Simulation summary

DFT-PBEsol predicts that PtZn2 (space group P-3m1) (on the lattice of PtAu2) has a D(E) averaged from about 0.2 eV below to about 0.2 eV above EF of 0.471 states/eV per atom and an average band velocity magnitude at EF of 7.398 10⁵ m/s. rSCAN gives InMnO3 (space group P63/mmc) (under 3 GPa) a D(E) averaged from about 0.2 eV below to about 0.2 eV above EF of 0.100 states/eV per atom, a near-EF spin polarization of 99.47 % and a maximum spin magnetic moment on a single atom of 3.675 μ_B. When InMnO3 (P63cm) is measured, the ordered moment is 3.25 μB (for Mn, at 1.5 K, by neutron diffraction, on a powder). DFT (LDA) predicts that Nb2ReS2Se4 (space group P3m1) has a D(E) averaged from about 0.2 eV below to about 0.2 eV above EF of 0.750 states/eV per atom and a maximum spin magnetic moment on a single atom of 0.000 μ_B. DFT (LDA) predicts that BiInO2 (space group P63/mmc) has a D(E) averaged from about 0.2 eV below to about 0.2 eV above EF of 0.144 states/eV per atom. DFT-PBEsol predicts that NbW5 (space group P-3m1) has a D(E) averaged from about 0.2 eV below to about 0.2 eV above EF of 0.384 states/eV per atom, a Voigt–Reuss–Hill shear modulus of 142.4 GPa, a Young's modulus (Voigt–Reuss–Hill average) of 368.7 GPa, a single-crystal elastic constant C11 of 483.0 GPa, a single-crystal elastic constant C12 of 203.4 GPa and a single-crystal elastic constant C13 of 211.5 GPa. DFT (LDA) gives La3YO (space group Pm-3m) (remark: doubtful) a D(E) averaged from about 0.2 eV below to about 0.2 eV above EF of 0.765 states/eV per atom. DFT (r2SCAN) gives Co2Si2Ta (space group I4/mmm) a D(E) averaged from about 0.2 eV below to about 0.2 eV above EF of 0.412 states/eV per atom. DFT (LDA) gives AlAu3Zn2 (space group Cmmm) a D(E) averaged from about 0.2 eV below to about 0.2 eV above EF of 0.231 states/eV per atom. DFT (r2SCAN) predicts that Hf3Mo (space group Immm) has a D(E) averaged from about 0.2 eV below to about 0.2 eV above EF of 0.847 states/eV per atom and an average band velocity magnitude at EF of 3.902 10⁵ m/s. DFT (r2SCAN) predicts that MoPt2 (space group Immm) (-3% uniaxial strain along [010]) has a D(E) averaged from about 0.2 eV below to about 0.2 eV above EF of 0.591 states/eV per atom, an average band velocity magnitude at EF of 5.309 10⁵ m/s, an E_strained − E_unstrained of 10.94 meV atom⁻¹ and an axial stress under uniaxial loading (tensile positive) of -7.644 GPa. GAM predicts that Ca2P (space group Pnnm) has a D(E) averaged from about 0.2 eV below to about 0.2 eV above EF of 0.861 states/eV per atom. DFT (r2SCAN) gives ZrPt (space group Pmma) a D(E) averaged from about 0.2 eV below to about 0.2 eV above EF of 0.719 states/eV per atom and an average band velocity magnitude at EF of 4.485 10⁵ m/s. r²SCAN-L predicts that Mo3Ta5 (space group Im-3m) has a D(E) averaged from about 0.2 eV below to about 0.2 eV above EF of 1.030 states/eV per atom. hybrid DFT (HSE06) predicts that AgGa2Ni2 (space group P-3m1) has a D(E) averaged from about 0.2 eV below to about 0.2 eV above EF of 0.315 states/eV per atom. DFT (r2SCAN) predicts that Al2LuPd4Y (space group P-6m2) has a D(E) averaged from about 0.2 eV below to about 0.2 eV above EF of 0.556 states/eV per atom. DFT (LDA) gives HfTiPdCu (space group P4mm) a D(E) averaged from about 0.2 eV below to about 0.2 eV above EF of 0.529 states/eV per atom and an average band velocity magnitude at EF of 3.831 10⁵ m/s. BEEF-vdW gives BCuTi (space group Cmcm) a D(E) averaged from about 0.2 eV below to about 0.2 eV above EF of 0.371 states/eV per atom. r²SCAN+SOC predicts that CoNiSi2Zr (space group I-4m2) (+2% strain applied along the [001] axis) has a D(E) averaged from about 0.2 eV below to about 0.2 eV above EF of 0.415 states/eV per atom, a maximum spin magnetic moment on a single atom of 0.938 μ_B and a maximum on-site orbital magnetic moment (absolute value) of 0.037 μ_B. DFT (r2SCAN) predicts that Cu4MnSe4 (space group I-42m) (at 4 GPa) has a D(E) averaged from about 0.2 eV below to about 0.2 eV above EF of 0.429 states/eV per atom, a near-EF spin polarization of 47.50 % and a maximum spin magnetic moment on a single atom of 3.804 μ_B. r²SCAN+rVV10 predicts that Au4InNi (space group P4/mmm) (remark: doubtful) has a D(E) averaged from about 0.2 eV below to about 0.2 eV above EF of 0.442 states/eV per atom. optB88-vdW gives BaPd2Sn2 (space group C2/m) (+2.4% strain applied along the [100] axis) a D(E) averaged from about 0.2 eV below to about 0.2 eV above EF of 0.537 states/eV per atom. optPBE-vdW gives ordered Al0.75Ga0.25 (space group Pm-3m) a D(E) averaged from about 0.2 eV below to about 0.2 eV above EF of 0.412 states/eV per atom and an average band velocity magnitude at EF of 12.20 10⁵ m/s. hybrid DFT (HSE06) predicts that Ru2SiV (space group P4/mmm) has a D(E) averaged from about 0.2 eV below to about 0.2 eV above EF of 0.550 states/eV per atom and an average band velocity magnitude at EF of 4.378 10⁵ m/s. MS-PBEl gives ordered Mg0.5Cd0.5Sc (space group Fm-3m) (at the lattice parameters of MgSc2In) a D(E) averaged from about 0.2 eV below to about 0.2 eV above EF of 0.981 states/eV per atom and an average band velocity magnitude at EF of 2.548 10⁵ m/s. r²SCAN+rVV10+SOC gives In4AlAs3Sb2 (space group R3m) (-0.75% biaxial strain in the (0001) plane) a D(E) averaged from about 0.2 eV below to about 0.2 eV above EF of 0.017 states/eV per atom. DFT-PBEsol predicts that BaAu2GaGe (space group I-4m2) has a D(E) averaged from about 0.2 eV below to about 0.2 eV above EF of 0.454 states/eV per atom, a Voigt–Reuss–Hill shear modulus of 25.81 GPa, a Young's modulus (Voigt–Reuss–Hill average) of 69.42 GPa, a single-crystal elastic constant C11 of 121.2 GPa, a single-crystal elastic constant C12 of 41.10 GPa and a single-crystal elastic constant C13 of 61.94 GPa. DFT (LDA) gives Zr2NbC3 (space group I4/mmm) a D(E) averaged from about 0.2 eV below to about 0.2 eV above EF of 0.263 states/eV per atom. r²SCAN+rVV10 gives CoIrNbRu (space group Pmmm) (under biaxial strain of -0.8% in the (001) plane) a D(E) averaged from about 0.2 eV below to about 0.2 eV above EF of 0.773 states/eV per atom, an average band velocity magnitude at EF of 4.295 10⁵ m/s, an E_strained − E_unstrained of 2.648 meV atom⁻¹ and an average in-plane stress (tensile positive) of -3.936 GPa. LAK predicts that Pd3Se2 (space group R32) has a D(E) averaged from about 0.2 eV below to about 0.2 eV above EF of 0.373 states/eV per atom. OFR2 gives C4Ta2WZr (space group Cmmm) (at the lattice parameters of Ta2WTiC4) a D(E) averaged from about 0.2 eV below to about 0.2 eV above EF of 0.283 states/eV per atom. TPSS predicts that AlGa2Ni2 (space group P-3m1) (under biaxial strain of -0.5% in the (0001) plane) has a D(E) averaged from about 0.2 eV below to about 0.2 eV above EF of 0.271 states/eV per atom. MS0 gives AgCaIn2 (space group R3m) a D(E) averaged from about 0.2 eV below to about 0.2 eV above EF of 0.341 states/eV per atom and an average band velocity magnitude at EF of 8.233 10⁵ m/s.